Computed values

At the PET-MAD-S 1.6 (machine-learned potential) level, CuZnGaSe3 (Cm) shows a κl,avg (300 K) of 6.713 W/(m K) and a mean phonon thermal conductivity κph at 300 K, excluding phonon-isotope scattering of 6.796 W/(m K).

According to r²SCAN, roquesite (copper indium sulfide) (remark: without LO-TO splitting) has a highest optical phonon frequency at Γ of 320 cm⁻¹. Experimentally, it has a highest zone-centre phonon of 328 cm⁻¹ (infrared spectroscopy).

According to r²SCAN, CaBeSe2 (I-42d) has a harmonic average of the effective mass of holes over crystal directions of 0.480 m₀.

According to r²SCAN, SrCo2Sn2 (I4/mmm) has a lattice parameter a of 4.292 angstrom, a cell parameter along the c axis of 11.37 angstrom, a theoretical density of 7.026 g/cm3 and a ⟨dNN⟩ of 2.680 angstrom.

According to MACE-MPA-0 (machine-learned potential), Er3InO (Pm-3m) has an enthalpy of formation of -1.48 eV/atom.

At the HSE level, Lu2Ge2O7 (lutetium pyrogermanate) (C2/m) (fixed Sc2Ge2O7 cell) shows a calculated Eg (direct) of 6.230 eV.

At the SevenNet-l3i5 (machine-learned potential) level, Sn3PO4F3 (R3) shows an enthalpy of formation of -2.06 eV/atom.

At the SCAN+rVV10 level, Al2InGaPSb3 (Amm2) shows an enthalpy of mixing ΔH_mix from the Amm2 end members In3GaPSb3 and Al3GaPSb3 of 16.33 meV atom⁻¹.

At the HSE level, Li4GaBr5 (I4/m) shows a wavenumber of the lowest-lying optical phonon at the Brillouin zone centre (negative if imaginary) of -83.38 cm⁻¹.

According to GFN1-xTB (tight binding), In6NP4As (R3) has a V/N of 24.9 Å3/atom.

According to GGA-PBEsol, SrPbLaTaO6 (Cm) has a wavenumber of the lowest-lying optical phonon at the Brillouin zone centre (negative if imaginary) of -38.72 cm⁻¹, an average electronic part of the relative permittivity of 5.341 and an orientationally averaged refractive index in the long-wavelength limit of 2.311.

At the SOGGA level, BTeF (P3m1) (remark: doubtful) shows a harmonic average of the effective mass of holes over crystal directions of 0.261 m₀.

According to PET-OMAD-S (machine-learned potential), Be2ZnHgS4 (P-42m) (+0.5% biaxial strain in the (001) plane) (remark: without LO-TO splitting) has a highest optical phonon frequency at Γ of 538 cm⁻¹.

At the rev-vdW-DF2 level, cubic copper nitride shows a calculated electronic band gap of 0.29 eV. In the lab, Cu3N (Pm-3m) shows an optical gap of 1.92 eV (anti-ReO3, UV-vis absorption).

According to r²SCAN, Li3Tl (Fm-3m) (at 3 GPa) has a V/N of 16.6 Å3/atom. Experiment gives Li3Tl (Fm-3m) at ambient pressure a volume of 18.55 Å³/atom (diffraction).

According to MS0, MgSeO4 (magnesium selenate) (I-4) (under biaxial strain of +0.75% in the (001) plane) has a V/N of 18.6 Å3/atom.

According to rVV10, Bi2S2Se (R-3m) (uniaxial strain ε = -0.8% along [1-100]) has a V/N of 27.8 Å3/atom.

According to HISS, Ti2VNi (P4/mmm) has a wavenumber of the lowest-lying optical phonon at the Brillouin zone centre (negative if imaginary) of 162.0 cm⁻¹.

According to PBEsol+DMFT, LuCo3B2 (P6/mmm) has a calculated electronic band gap of 0.00 eV. In the lab, it shows a band gap of 0 eV (a metal, no gap).

At the r²SCAN level, ZrTiAu8 (P4/m) shows a V/N of 17.5 Å3/atom.

At the DFT-LDA level, CaPbScIn (F-43m) shows a mean density of states in a window of roughly ±0.2 eV centred on EF of 0.700 states/eV per atom and a Fermi velocity averaged over the Fermi surface of 4.738 10⁵ m/s.

At the DFT-LDA level, Ca3In2O6 (I4/mmm) shows an effective mass of electrons of 0.30 m₀.

At the PET-OMAD-S (machine-learned potential) level, Ga2Al2As3Bi (Cmm2) shows an enthalpy of formation of -0.21 eV/atom.

At the PET-OMAD-S (machine-learned potential) level, ScAlN2 (P2/m) (remark: without LO-TO splitting) shows a highest optical phonon frequency at Γ of 748 cm⁻¹.